DFT results

When the (110) surface of NdAg2Si2 (I4/mmm) is calculated with r2SCAN, the surface energy is 1.31 J/m².

Experiment gives PbClF (P4/nmm) a volume of 20.40 Å³/atom (diffraction). When matlockite (lead chlorofluoride) is calculated with r2SCAN+rVV10, the volume is 20.0 Å³ per atom.